Calculated properties

Task: estimate the PBEsol result for monoclinic Ba4ZnCdAs4 (Cm).
Answer: formation energy from the elements -0.95 eV per atom

Task: estimate the r2SCAN result for hexagonal vanadium digermanide (VGe2) (P6222) (at the lattice parameters of TiGe2).
Answer: lowest Γ-point phonon frequency excluding acoustic modes (imaginary reported as negative) 110.4 1/cm

Task: estimate the r2SCAN result for tetragonal Cs2SnCl2I2 (I4/mmm).
Answer: lowest Γ-point phonon frequency excluding acoustic modes (imaginary reported as negative) -67.33 1/cm

Task: estimate the MACE-MPA-0 (machine-learned potential) result for hexagonal CsRbLu2O4 (P-6m2).
Answer: elastic stiffness coefficient c44 32.42 GPa, ν_H 0.254, aggregate compressional wave velocity V_P 4.480 km/s, transverse acoustic velocity v_T in polycrystalline form 2.571 km/s and Debye temperature derived from elastic moduli 329.1 K

Q: What does HSE06 give for LuTaO4 (Cmc21)?
A: The cell volume per atom is 13.1 Å3/atom.
When LuTaO4 (P2/c) is measured, the volume is 11.92 Å³/atom (diffraction).

Q: What does HSE06 give for orthorhombic CuIrSiS4 (Imma) (at the lattice parameters of CuIrGeS4)?
A: The calculated E_gap is 2.05 eV.

Task: estimate the SG4 result for trigonal Sn6STe5 (P-3m1) (4 GPa).
Answer: lowest Γ-point phonon frequency excluding acoustic modes (imaginary reported as negative) 41.18 1/cm

Q: What does HSE06 give for stishovite (silica)?
A: The calculated E_gap is 7.47 eV.
Measurements on it find an optical gap of 8.75 eV (single crystal, 290 K, optical absorption threshold).

Q: What does r2SCAN give for AuCuCoSn (P3m1) (at 10 GPa)?
A: The volume change is -7.062 %.

Task: estimate the PBEsol result for orthorhombic FeAu3 (Pmmn) (at the lattice parameters of TaAu3).
Answer: total magnetic moment per atom 0.81 μB per atom
When unstrained FeAu3 (alloy, Fm-3m) is measured, the saturation moment per atom is 0.725 μB.

Q: What does PET-MAD-S 1.6 (machine-learned potential) give for monoclinic Ga2AlB3N2P4 (Cm)?
A: The formation energy from the elements is -0.40 eV per atom.

Task: estimate the r2SCAN+D3(BJ) result for rhombohedral magnesium telluride (MgTe) (R-3m) (ε_[11-20] = +2%, uniaxial).
Answer: lowest Γ-point phonon frequency excluding acoustic modes (imaginary reported as negative) 62.41 1/cm

Q: What does r2SCAN give for orthorhombic ordered In0.2Al0.8P (Imm2) ([100]–[001] shear strain: +6.75%) (remark: without LO-TO splitting)?
A: The highest phonon wavenumber at q = 0 (without LO–TO splitting) is 453 1/cm.

Task: estimate the HSE06 result for RhPdO2 (R-3m) (-3% uniaxial strain along [11-20]).
Answer: cell volume per atom 11.7 Å3/atom

Q: What does SevenNet-l3i5 (machine-learned potential) give for Ir2AuZn4 (Cmmm) (remark: without LO-TO splitting)?
A: The highest phonon wavenumber at q = 0 (without LO–TO splitting) is 225 1/cm.

Q: What does LDA give for cubic V3W5 (Im-3m) (at the lattice parameters of Ta3W5)?
A: The DOS within ~0.2 eV of E_F is 0.627 states/eV per atom.

Q: What does HISS give for tetragonal Ta2Pd5RuSi4 (I4/mmm)?
A: The calculated E_gap is 0.00 eV.

Q: What does PBEsol give for rhombohedral manganese metasilicate (MnSiO3) (R-3)?
A: The largest on-site spin moment is 4.093 μB.

Q: What does CAM-B3LYP+SOC give for InGa3Se4Te2 (Cm)?
A: The cell volume per atom is 30.0 Å3/atom.

Q: What does LDA give for W2C (P-31m)?
A: The cell volume per atom is 12.2 Å3/atom.

Task: estimate the LDA result for Cs2KYNb2O8 (P3m1) (remark: doubtful: it includes the strain energy of another functional's geometry).
Answer: formation energy from the elements -2.93 eV per atom

Task: estimate the r2SCAN result for hexagonal YZnGa (P63mc) (4 GPa).
Answer: length of lattice vector a 4.327 Å, lattice parameter c 7.054 Å, density 6.505 g/cm^3, nearest-neighbor distance averaged over all atoms 2.669 Å, shortest Y–neighbor distance in the first coordination shell 2.916 Å and d_max from Y to its first coordination shell 3.527 Å

Task: estimate the HSE06 result for tetragonal Pb5C3Ge2 (I-4m2) (remark: doubtful).
Answer: DOS within ~0.2 eV of E_F 0.123 states/eV per atom

Q: What does GW (G0W0@r2SCAN) give for monoclinic CaTl2I4 (C2/m)?
A: The calculated E_gap is 3.93 eV.

Q: What does HSE06 give for Ag2InGaS4 (I-4)?
A: The cell volume per atom is 23.3 Å3/atom.

Task: estimate the SevenNet-0 (machine-learned potential) result for tetragonal ordered Mg0.5Zn0.5O (I41/amd).
Answer: formation energy from the elements -2.04 eV per atom

Task: estimate the PBEsol result for SnGe2N4 (Imma) (remark: doubtful).
Answer: static dielectric constant ε_0 17.5

Task: estimate the r2SCAN result for monoclinic CaLaCoCu (C2).
Answer: DOS within ~0.4 eV of E_F 0.734 states/eV per atom

Task: estimate the BEEF-vdW result for monoclinic As3PTe6 (Pm).
Answer: lowest Γ-point phonon frequency excluding acoustic modes (imaginary reported as negative) 36.22 1/cm

Task: estimate the PBEsol result for orthorhombic K2PbBi2 (Ibam).
Answer: cell volume per atom 42.5 Å3/atom

Task: estimate the SevenNet-l3i5 (machine-learned potential) result for monoclinic Cu3AsTe2Se2 (C2) (ε_[001] = +2%, uniaxial) (remark: without LO-TO splitting).
Answer: highest phonon wavenumber at q = 0 (without LO–TO splitting) 195 1/cm

Q: What does HSE06 give for tetragonal Sr2CuInO3Se (P4/nmm) (at the lattice parameters of Sr2CuInO3S)?
A: The nearest-neighbor distance averaged over all atoms is 2.268 Å and the average distance from the Se site to its 4 nearest neighbors is 2.503 Å.